DFT results

Calculations on GaNiMo4C2 (space group P-6m2, hexagonal) (on the lattice of V4NiGaC2) with WC yield a computed band gap of 0.00 eV.
Calculations on HgRb2F6 (space group Fm-3m, cubic) (+0.8% uniaxial strain along [001]) with DFT-r2SCAN yield a computed band gap of 0.00 eV.
Calculations on Pb2NiGd (space group P4/nmm, tetragonal) (on the lattice of GdNiSb2) with DFT-PBEsol yield a computed band gap of 0.00 eV.
Calculations on Sn3Ge2SiN8 (space group R3m, rhombohedral) with DFT-r2SCAN yield a computed band gap of 1.12 eV.
With HSE06+D3(BJ), we obtain for CdI2-type HfTe2 (+1.6% uniaxial strain along [11-20]) a computed band gap of 0.00 eV.
With PBE0, we obtain for C3H5N9 (space group P-1, triclinic) a computed band gap of 5.34 eV.
Calculations on AuAg2K3As2 (space group C2/m, monoclinic) (+2.4% biaxial strain in the (001) plane, other dimensions held) with SCAN+rVV10 yield a computed band gap of 1.26 eV.
Calculations on InGa3N2As2 (space group Cmm2) with DFT (LDA) yield a computed band gap of 0.00 eV.
With r2SCAN50, we obtain for Cd2ZnSSe2 (space group Cmc21) (-1.2% uniaxial strain along [100]) a computed band gap of 4.46 eV.
Experimentally, SiC (R3m) has a band gap of 2.73 eV (24R). With r2SCANh, we obtain for 24R-SiC a computed band gap of 2.70 eV.
Calculations on SnAu2SbBi2 (space group Cm, monoclinic) (at 3 GPa) with DFT-HSE06 (remark: doubtful: it relaxed to a cell whose proportions differ from the given one's by over 8%) yield a computed band gap of 0.00 eV.
In experiments on unstrained NiSi (Pnma), the band gap is 0 eV (a metal, no gap). Calculations on NiSi (space group Pmmn, orthorhombic) (+5.4% shear strain between [010] and [100]) with HSEsol yield a computed band gap of 0.00 eV.
As measured, RuSrO3 (Pnma) at ambient pressure has a band gap of 0 eV (a metal, no gap). Calculations on tetragonal RuSrO3 (space group I4/mcm, tetragonal) (at 4.5 GPa) with LDA+SOC yield a computed band gap of 0.00 eV.
With rev-vdW-DF2, we obtain for SiBr4 (space group I-43m) (at 2 GPa) a computed band gap of 3.54 eV.
Calculations on PbHgSSe (space group P3m1) with HSEsol yield a computed band gap of 1.12 eV.
Calculations on La2SeH4 (space group R-3m) with DFT-HSE06 yield a computed band gap of 2.86 eV.
With DFT-HSE06, we obtain for Hf4TiMo (space group Amm2) (at 2 GPa) a computed band gap of 0.00 eV.
With DFT-HSE06, we obtain for Ga2Au2Pd3 (space group C2/m, monoclinic) (-3% uniaxial strain along [001]) a computed band gap of 0.00 eV.
Calculations on La5Cd2Sn (space group I4/mcm) (-1.2% biaxial strain in the (001) plane) with DFT-r2SCAN yield a computed band gap of 0.00 eV.
With LMBJ, we obtain for Ga8N2AsP3Sb2 (space group C2, monoclinic) a computed band gap of 1.42 eV.
In the lab, Ba0.5Sr0.5TiO3 (alloy, Pm-3m) shows an optical gap of 3.05 eV (film, spin-coated at 5500 rpm on Si(100), annealed 850 C, reflectance Tauc plot). With DFT-r2SCAN, we obtain for Ti2SrBaO6 (space group P4/mmm, tetragonal) a computed band gap of 2.22 eV.
With DFT-r2SCAN, we obtain for Hf2S3 (space group C2/m, monoclinic) a computed band gap of 0.00 eV.
With HSE06+D3(BJ), we obtain for Sn2HfS6 (space group C2/m, monoclinic) a computed band gap of 1.59 eV.
Calculations on V2NbP (space group Cmcm, orthorhombic) (-3% biaxial strain in the (001) plane, other dimensions held) with DFT-PBEsol yield a computed band gap of 0.00 eV.